DFT results

At the MS-PBEl level, SnReSSe3 (Pm) shows a density of states within about 0.2 eV of the Fermi level of 0.513 states/eV per atom, a spin polarisation near the Fermi level of 38.93 % and a largest spin moment on one atom of 1.023 μB.

At the DFT-r2SCAN level, MgSc2SiN4 (I-42m) (on the lattice of MgGa2SiN4) shows an elastic Debye temperature of 411.4 K.

According to LAK, PtPd₂Al (P4/mmm, no. 123) has a volume of 15 Å³/atom.

At the MACE-MPA-0 (machine-learned potential) level, Nb₅Mn₄Cu (P4/mmm, no. 123) shows a bulk modulus of 188 GPa.

According to DFT-PBEsol, ScCu₂Co (P4/mmm, no. 123) has a density of 7.477 g/cm³, a mean distance to the nearest neighbour of 2.544 Å, a lattice constant a of 3.597 Å, a lattice constant c of 3.964 Å and a mean distance from the Cu site to its 12 nearest neighbours of 2.632 Å.

At the SevenNet-0 (machine-learned potential) level, BaHgSn (P63/mmc) shows a volume of 35 Å³/atom. When it is measured, the volume is 33.17 Å³/atom (diffraction).

According to DFT-HSE06, cubic SrTiO3 (Pm-3m) (+2.4% biaxial strain in the (111) plane, other dimensions held) has a calculated band gap of 3.1 eV. In experiments on unstrained SrTiO3 (Pm-3m), the band gap is 3.2 eV (powder, photoelectrochemical photocurrent spectrum).

At the v2-sregTM level, AgNi₂VS₄ (P4̄2m, no. 111) (+1% (001) biaxial strain) (remark: doubtful: the average over energy may be far from the value at the Fermi level itself, and can even change the other way) shows a density of states within about 0.2 eV of the Fermi level of 0.593 states/eV per atom.